DFT results

compound; symmetry; functional; calculated band gap [eV]; experiment
Ga3 O7 Sr1 Y1; Cmm2; HSE; 4.99; -
Mg16 O32 Pb1 Ti7; C2; r2SCANh; 4.63; -
cubic Cs2AgBiCl6; -; HSE; 2.76; band gap 2.77 eV (cubic double perovskite, powder, optical absorption)
ScHf2Sb; Cmcm; r²SCAN; 0.00; -